Task: estimate the r2SCAN+rVV10 result for Ni3PdSb3 (space group P21/m, #11).
Answer: ΔEf -0.20 eV/atom

Task: estimate the r2SCAN result for Ca3AlAs3 (space group Pnma, #62).
Answer: crystallographic density Dx 3.59 g/cm3, E_compound − E_competing phases -30 meV per atom and E_coh 3.90 eV/atom

Task: estimate the r2SCAN result for YCo4Si (space group Cmmm, #65).
Answer: cell volume per atom 13.9 Å^3/atom

Task: estimate the r2SCAN+rVV10 result for ScAs3Se6 (space group Pm, #6).
Answer: ΔEf -0.58 eV/atom

Q: What does r2SCAN give for ScGeBO5 (space group P212121, #19)?
A: The ΔEf is -2.62 eV/atom.

Q: What does r2SCAN give for Y2MoN4 (space group Imma, #74)?
A: The ΔEf is -1.28 eV/atom.

Q: What does r2SCAN+rVV10 give for SrCu2O2 (space group I41/amd, #141)?
A: The crystallographic density Dx is 5.71 g/cm3, the E_compound − E_competing phases is 41 meV per atom and the E_coh is 4.73 eV/atom.
Experiment gives it a density of 5.54 g/cm³ (single crystal, X-ray density, X-ray diffraction).

Task: estimate the r2SCAN result for a ThMnAl(103) slab (space group Imma, #74).
Answer: γ_surf 1.40 J/m2

Task: estimate the r2SCAN+rVV10 result for HfZrSnO5 (space group Pnma, #62).
Answer: cell volume per atom 13.1 Å^3/atom

Q: What does r2SCAN give for Ca5Zr3Ge7TeO28 (space group Pm) (no spin)?
A: The cell volume per atom is 10.9 Å^3/atom.

Q: What does r2SCAN give for the (01-12) surface of ZrMnAs2 (space group P-3m1)?
A: The vacuum work function is 4.81 eV.

Task: estimate the r2SCAN+rVV10 result for an AgCuI2(102) slab (space group I-42d, #122).
Answer: ionisation energy 5.42 eV

Task: estimate the r2SCAN+U result for Cu5Co13O24 (space group I-4m2, #119).
Answer: bulk elastic modulus 212 GPa

Task: estimate the r2SCAN result for Ni4AlS4 (space group P-43m, #215).
Answer: ΔEf -0.47 eV/atom

Q: What does PBEsol give for V3Fe2C2 (space group I4/mmm, #139)?
A: The crystallographic density Dx is 6.94 g/cm3, the E_compound − E_competing phases is 46 meV per atom and the DOS at EF is 0.56 per eV per atom.

Task: estimate the r2SCAN+rVV10 result for TiRuTeO7 (space group C2221, #20).
Answer: crystallographic density Dx 6.08 g/cm3, E_compound − E_competing phases 44 meV per atom, E_coh 5.15 eV/atom and DOS at EF 0.03 per eV per atom

Task: estimate the r2SCAN result for Nb2AlC MAX phase (space group P63/mmc).
Answer: cell volume per atom 14.6 Å^3/atom

Task: estimate the r2SCAN result for Ba2HfSe4 (space group Cmce) (no spin).
Answer: cell volume per atom 31.3 Å^3/atom

Q: What does r2SCAN give for alpha-quartz GeO2 (space group P3121)?
A: The r2SCAN-calculated ε_inf is 2.94.
As measured, GeO2 (P42/mnm) has an electronic permittivity of 4.1 (in the basal plane).

Q: What does r2SCAN give for LiFe3Ni3P4 (space group P-6m2)?
A: The bulk elastic modulus is 139 GPa.

Q: What does r2SCAN give for RuSb2O6 (space group P42/mnm, #136)?
A: The largest local moment is 0.14 Bohr magnetons, the magnetisation μ0M is 0.02 T, the modulus of the electron spin polarization P(EF) is 86 % and the energy change from FM to the most stable non-FM ordering is 7 meV per magnetic atom.

Task: estimate the r2SCAN+rVV10 result for ScSbN (space group I4/mmm, #139).
Answer: crystallographic density Dx 5.51 g/cm3, E_compound − E_competing phases 296 meV per atom, E_coh 5.14 eV/atom and DOS at EF 0.22 per eV per atom

Q: What does r2SCAN give for TiRu2 (space group P21/m, #11)?
A: The ΔEf is -0.51 eV/atom.

Task: estimate the r2SCAN+rVV10 result for Ni2TeS (space group Pmmn, #59).
Answer: magnetic moment 0.00 μB per atom

Q: What does r2SCAN give for Er2LuC2 (space group P3m1, #156)?
A: The cell volume per atom is 19.2 Å^3/atom.

Q: What does r2SCAN give for SrMnO2 (space group Cmc21)?
A: The bulk elastic modulus is 91 GPa.

Q: What does r2SCAN give for SrPtSe2 (space group P21/c, #14)?
A: The magnetic moment is 0.00 μB per atom.

Q: What does r2SCAN give for CrAgIn8 (space group P4/nmm, #129)?
A: The cell volume per atom is 23.8 Å^3/atom.

Q: What does r2SCAN+rVV10 give for Mn3P2 (space group Cmcm, #63)?
A: The crystallographic density Dx is 5.45 g/cm3, the E_coh is 3.98 eV/atom and the DOS at EF is 0.254 per eV per atom.
As measured, Mn3P2 (phase not stated) has a density of 5.12 g/cm³ (291 K).

Task: estimate the r2SCAN result for a Mg8CuAs6(21-31) slab (space group P31m, #157).
Answer: γ_surf 0.68 J/m2

Task: estimate the r2SCAN result for ScOs2Sb (space group Fm-3m, #225).
Answer: magnetic moment 0.00 μB per atom

Task: estimate the PBEsol+DMFT at 600 K with a fixed double counting, paramagnetic result for Hf2Zr2Mo3Mn5 (space group P-6m2, #187).
Answer: gap in the paramagnetic DMFT spectral function 0.0 eV, mass enhancement m*/m from DFT+DMFT 2.80, DMFT Sommerfeld coefficient Cel/T per formula unit 152.7 mJ/(mol K²), DMFT local moment μ_loc (instantaneous) 2.71 Bohr magnetons and long-time μ_loc (DMFT) 1.80 Bohr magnetons